Benchmark for C4H8N4O2 (P-1)

Volume. Calculations give 8.51 Å³/atom with r2SCAN+rVV10. Measurements give 8.91 Å³/atom (100 K, diffraction).